[HSE] AlO (space group Imm2, No. 44), (010) plane strained biaxially by -1%: calculated smallest direct gap = 3.260 eV, hole mass (harmonic mean over directions) = 1.256 m_e, energy relative to the unstrained cell = 2.582 meV/atom, mean in-plane stress, positive in tension = -2.699 GPa
[WC] Ca2ScBiO6 (space group R-3): calculated smallest direct gap = 2.655 eV
[LDA] CBr₂Se₄ (space group Pna2₁, No. 33), under 1.5 GPa pressure: calculated smallest direct gap = 1.134 eV
[DD-r2SCANH] MgSbSe₂I (space group C2/m, No. 12): calculated smallest direct gap = 2.080 eV
[r²SCAN] Ag₃AuHg₂O₈ (space group P-1, No. 2), +1% uniaxial strain parallel to [100]: calculated smallest direct gap = 0.948 eV
[MN12-SX] 6H-ZnS (space group P63mc), -1.5% uniaxial strain along [11-20] (remark: doubtful: the result may owe much to the strain of another method's geometry): calculated smallest direct gap = 3.101 eV; vs lab value: unstrained ZnS (6H, P63mc): band gap 3.84 eV
[DD-RSH-CAM] Ga₂BN₃ (space group Imm2, No. 44), under 10 GPa pressure: calculated smallest direct gap = 4.936 eV
[TPSSh] Al₇Sb₅As₂ (space group R3m, No. 160): calculated smallest direct gap = 1.228 eV
[GGA-PBEsol] Sr2NaAuO4 (space group P4/mmm): calculated smallest direct gap = 1.498 eV
[GW (G0W0 from r2SCAN)] La₂ScAlO₆ (space group C2/m, No. 12): calculated smallest direct gap = 5.709 eV
[vdW-DF3-opt1] Hf₂N₂Se (space group Immm, No. 71): calculated smallest direct gap = 1.974 eV
[revPBE0] Na₂La₂SbCl₅ (space group I4/mmm, No. 139), under 1 GPa pressure: calculated smallest direct gap = 1.033 eV
[LDA] MgCdH₄F₈ (space group F222, No. 22): calculated smallest direct gap = 5.123 eV
[HSE] N-Nb₂O₅: calculated smallest direct gap = 3.612 eV; vs lab value: Nb2O5 (orthorhombic, Pbam): band gap 3.5 eV
[HSE] Pb₃CdTe₄ (space group R-3m, No. 166), (0001) plane strained biaxially by -2.4%: calculated smallest direct gap = 1.252 eV, hole mass (harmonic mean over directions) = 0.238 m_e, energy relative to the unstrained cell = 8.104 meV/atom, mean in-plane stress, positive in tension = -1.673 GPa
[HSE] Ba₂ZnS₃ (space group Pnma, No. 62), (001) plane strained biaxially by -0.8%: calculated smallest direct gap = 2.958 eV, hole mass (harmonic mean over directions) = 0.735 m_e, energy relative to the unstrained cell = 0.916 meV/atom, mean in-plane stress, positive in tension = -0.686 GPa; vs lab value: unstrained Ba2ZnS3 (Pnma): band gap 3.18 eV (powder, optical absorption spectrum)
[M11] InScAl₂N₄ (space group I-4m2, No. 119), at the lattice parameters of YScAl₂N₄: calculated smallest direct gap = 8.035 eV
[evGW0@r2SCAN] KHBr₂ (space group I4/mcm, No. 140), sheared by +3% between the [001] and [100] axes: calculated smallest direct gap = 7.289 eV
[HSE] Sr₄ZnCdPb₄O₂S₁₂ (space group P-4, No. 81): calculated smallest direct gap = 1.956 eV, shear modulus (Hill average) = 17.97 GPa, Young's modulus (Hill average) = 46.68 GPa, elastic constant C11 = 63.79 GPa, elastic constant C12 = 31.31 GPa, elastic constant C13 = 20.86 GPa
[HSE] GaBN₂ (space group P-4m2, No. 115), ε = +2% along [110], all other strain components zero: calculated smallest direct gap = 4.751 eV, energy relative to the unstrained cell = 4.495 meV/atom, uniaxial stress, positive in tension = 8.674 GPa
[N12-SX] C₆H₈B₂O₄ (space group P-1, No. 2), (010) plane strained biaxially by +1.2%: calculated smallest direct gap = 4.440 eV
[GW (G0W0 from r2SCAN)] SnPbGe₄Si₁₀ (space group Amm2, No. 38), +1.5% biaxial strain in (010), no Poisson relaxation: calculated smallest direct gap = 0.960 eV
[HSE] Mg₄Sn₃GeAs₈ (space group P1, No. 1): calculated smallest direct gap = 1.385 eV
[HSE06+D3(BJ)] Hf₃ZrS₂Se₆ (space group P3m1, No. 156): calculated smallest direct gap = 1.776 eV
[HSE] CoSnTe (space group P2₁/c, No. 14), at the lattice parameters of RhSnTe: calculated smallest direct gap = 0.379 eV, median energy of the optical transitions = 1.906 eV
[CAM-B3LYP] YLiO₂ (space group P6₃/mmc, No. 194): calculated smallest direct gap = 8.021 eV
[HSE03] Ba₂Sr₄N₃H₃ (space group C2/m, No. 12), (010) plane strained biaxially by +0.5%: calculated smallest direct gap = 2.415 eV, energy relative to the unstrained cell = 0.248 meV/atom, mean in-plane stress, positive in tension = 0.384 GPa
[HSE06+D3(BJ)] C₇H₆ClNO₄S (space group P-1, No. 2), -1.5% uniaxial strain parallel to [001] (remark: doubtful: the cell may not be fully relaxed): calculated smallest direct gap = 3.641 eV
[HSE06+D3(BJ)] SnTeS₄ (space group P2/m, No. 10): calculated smallest direct gap = 1.693 eV
[GW (G0W0 from r2SCAN)] NaLiSc₂S₄ (space group P3m1, No. 156): calculated smallest direct gap = 4.150 eV
[DD-r2SCANH] C₃₈H₂₂ (space group P2₁/c, No. 14), under 1 GPa pressure: calculated smallest direct gap = 2.353 eV
[PBEsol+U] V₂MoO₈ (space group Cmm2, No. 35), -1.5% uniaxial strain parallel to [100]: calculated smallest direct gap = 1.744 eV